Within DFT (r2SCAN), Li2HgBr4 (I-42m, #121) is found to have an atomic volume of 29.3 Å³ per atom.
Within hybrid DFT (HSE06), ordered NaAl0.5Ga0.5Se2 (I-42m, #121) is found to have a computed lowest direct bandgap of 3.268 eV.
Within hybrid DFT (HSE06), chalcopyrite AgAlS2 (I-42d) is found to have a computed band-gap energy of 3.14 eV. In experiments on AgAlS2 (I-42d), the band gap is 3.13 eV (single crystal, room-temperature gap).
Within SevenNet-0 (machine-learned potential), Ni2SiO4 spinel ((110) plane strained biaxially by -1.6%) is found to have a lowest zone-center optical phonon frequency (negative if imaginary) of 119.1 1/cm.
InSn (P-6m2, #187) was studied in DFT (r2SCAN), where its atomic volume equals 26.7 Å³ per atom.
Mg2IrCu3 (R-3m) was studied in hybrid DFT (HSE06), where its formation energy from the elements equals -0.22 eV/atom.
ZrIrCu (Cmcm, #63) was studied in r2SCAN+D3(BJ)-ATM, where its atomic volume equals 16.2 Å³ per atom.
Within SevenNet-l3i5 (machine-learned potential), MoPd4 (I4/m) (+1% biaxial strain in the (001) plane) (remark: without LO-TO splitting) is found to have a maximum zone-center phonon frequency (no LO-TO splitting) of 187 1/cm.
Within DFT (r2SCAN), Al6Ge5 (R-3c, #167) is found to have a lowest zone-center optical phonon frequency (negative if imaginary) of 56.39 1/cm.
Within vdW-DF, ScZr2Al (I-4m2, #119) is found to have a computed band-gap energy of 0.00 eV.
Sr2PdO4 (Cmmm, #65) was studied in DFT (LDA), where its atomic volume equals 15.9 Å³ per atom.
Within DFT (LDA), V3SnN (Pm-3m) is found to have an atomic volume of 12.3 Å³ per atom.